* IrCo4 (#166): PBEsol formation energy from the elements 0.09 eV per atom
* Nb4W3Mo2 (#164): PET-OMAD-S (machine-learned potential) B0 218 GPa
* Na2HOCl (#11): r2SCAN highest zone-center phonon frequency of the computed cell 3783 1/cm
* Zr3CN2 (#71): PBEsol volume per atom 12.1 A^3/atom
* 4H-Ag (#194): MACE-MPA-0 (machine-learned potential) volume per atom 18.0 A^3/atom; vs experiment: volume 18.04 Å³/atom (diffraction)
* V2MoCu (#129): r2SCAN mass per unit volume 8.077 g/cm³, nearest-neighbor distance averaged over all atoms 2.576 Å, unit-cell edge length a 3.057 Å, lattice parameter c 11.50 Å, average Cu-site bond length (14 nearest neighbors) 2.718 Å
* LaYPdZn (Amm2): MACE-MPA-0 (machine-learned potential) B0 56 GPa
* VCo2 (Immm): PBEsol+DMFT long-time d-shell moment in the paramagnet (maximum over sites) 0.347 μ_B, max. instantaneous d moment 1.859 μ_B, quasiparticle mass renormalisation 1.572
* Ti2VSi3 (#38), -0.8% biaxial strain in the (100) plane: PBEsol volume per atom 13.5 A^3/atom
* Ba2AgCuAs2 (#187): r2SCAN softest optical mode frequency at q = 0 (negative if unstable) 68.64 1/cm
* ordered InSe0.5S2.5 (#1): HSE06+D3(BJ) formation energy from the elements -0.43 eV per atom
* MgZnGeSe4 (I-4): PET-MAD-S 1.6 (machine-learned potential) (remark: without LO-TO splitting) top zone-centre optical mode 282 1/cm
* Pt7Ni2 (#162), at 2.5 GPa: PBEsol+SOC calculated band-gap energy 0.00 eV
* YInSSe (#160): MACE-MPA-0 (machine-learned potential) volume per atom 28.4 A^3/atom
* ScPtCoIn (#216): HSE06 elastic stiffness c44 88.50 GPa, largest single-site spin moment (m_max) 1.818 μ_B, Poisson's ratio (Voigt–Reuss–Hill average) 0.291, polycrystalline longitudinal sound velocity 4.557 km/s, polycrystalline transverse sound velocity 2.476 km/s, Debye temperature ΘD from the average sound velocity 320.6 K
* WSn2 (I4/mcm): rSCAN formation energy from the elements 0.25 eV per atom